Simulation summary

With r²SCAN, we obtain for ZrVSi (P4/nmm, No. 129) a shear modulus of 78 GPa and a Young's modulus of 201 GPa. Calculations on MnPt4 (I4/m, No. 87) with r²SCAN yield a shear modulus of 73 GPa and a Young's modulus of 199 GPa. With r2SCAN+rVV10, we obtain for Cd3Te2S (P3m1, No. 156) a shear modulus of 14 GPa and a Young's modulus of 38 GPa. With r²SCAN, we obtain for half-Heusler ZrIrSb a shear modulus of 77 GPa and a Young's modulus of 199 GPa. Calculations on ZnNi4O8 (R-3m, No. 166) with r2SCAN+U yield a shear modulus of 65 GPa and a Young's modulus of 166 GPa. Calculations on Hg3Ga2S6 (R3, No. 146) with r2SCAN+rVV10 yield a shear modulus of 16 GPa and a Young's modulus of 42 GPa. With r²SCAN, we obtain for CdAlSbSe (R3m) a shear modulus of 24 GPa and a Young's modulus of 62 GPa. With r²SCAN, we obtain for Ga2Hf5N3 (R-3m) a shear modulus of 122 GPa and a Young's modulus of 300 GPa. Calculations on BaTi(PO4)2 (P-3m1, No. 164) with r²SCAN yield a shear modulus of 40 GPa and a Young's modulus of 103 GPa. Calculations on Y3O (R-3c) with r²SCAN yield a shear modulus of 35 GPa and a Young's modulus of 90 GPa. Calculations on yttrium disulfide (YS2) (P2_1/c, No. 14) with r²SCAN yield a shear modulus of 47.6 GPa and a Young's modulus of 120 GPa. Calculations on CoSn3 (Cmce) (no spin) with r2SCAN+rVV10 yield a shear modulus of 54.3 GPa and a Young's modulus of 135 GPa. In experiments on CoSn3 (phase not stated), the Young's modulus is 98.5 GPa. With r²SCAN, we obtain for BaSrEuBiO6 (P-1) a shear modulus of 56 GPa and a Young's modulus of 147 GPa. Calculations on Sc5ZrCu4 (P4/mmm, No. 123) with r²SCAN yield a shear modulus of 44 GPa and a Young's modulus of 112 GPa. With r²SCAN, we obtain for wurtzite boron nitride a shear modulus of 405 GPa and a Young's modulus of 903 GPa. Experiment gives BN (zincblende, F-43m) a shear modulus of 399 GPa (single crystal, Brillouin scattering). Experiment gives BN (α, P63/mmc) a Young's modulus of 84.83 GPa (ceramic, 298 K, hot-pressed, parallel to pressing direction). With r²SCAN, we obtain for Ni2PbGe (Pbcm, No. 57) a shear modulus of 44 GPa and a Young's modulus of 117 GPa. With r²SCAN, we obtain for arsenopyrite-type FeSbS a shear modulus of 105 GPa and a Young's modulus of 247 GPa. With r2SCAN+rVV10, we obtain for SrSnS3 (Pnma, No. 62) a shear modulus of 33 GPa and a Young's modulus of 83 GPa. Calculations on SrSm3Mn4O12 (Pm, No. 6) with r²SCAN yield a shear modulus of 81 GPa and a Young's modulus of 211 GPa. With r²SCAN, we obtain for HfCoGe (Pnma, No. 62) a shear modulus of 78 GPa and a Young's modulus of 202 GPa. Calculations on Cu2CoO4 (Fd-3m, No. 227) with r2SCAN+U+rVV10 yield a shear modulus of 64 GPa and a Young's modulus of 173 GPa. Calculations on LiMnVO4 (Cmcm) with r2SCAN+U yield a shear modulus of 48 GPa and a Young's modulus of 125 GPa. With r²SCAN, we obtain for CrB-type yttrium monosilicide (Cmcm, No. 63) a shear modulus of 70 GPa and a Young's modulus of 168 GPa. With r²SCAN, we obtain for LaAuO2 (P63/mmc) a shear modulus of 18 GPa and a Young's modulus of 52 GPa. With r²SCAN, we obtain for Sc4GaTe3 (P2/c, No. 13) a shear modulus of 39 GPa and a Young's modulus of 97 GPa. Calculations on Sc3S2 (R-3m, No. 166) with r²SCAN yield a shear modulus of 54 GPa and a Young's modulus of 134 GPa. With r²SCAN, we obtain for CASN (CaAlSiN3) (Cc, No. 9) a shear modulus of 101 GPa and a Young's modulus of 256 GPa. With r2SCAN+U, we obtain for Ca5Co3Si4O16 (P-1, No. 2) a shear modulus of 52 GPa and a Young's modulus of 134 GPa. With r²SCAN, we obtain for L21 Ni2VGa a shear modulus of 49 GPa and a Young's modulus of 136 GPa. With r²SCAN, we obtain for Y3GaN (Pm-3m, No. 221) a shear modulus of 71 GPa and a Young's modulus of 171 GPa. Calculations on Y3Ni6Ga2 (Im-3m, No. 229) with r²SCAN yield a shear modulus of 57 GPa and a Young's modulus of 146 GPa. With r2SCAN+rVV10, we obtain for K3YF6 (P21/c) a shear modulus of 14 GPa and a Young's modulus of 38 GPa.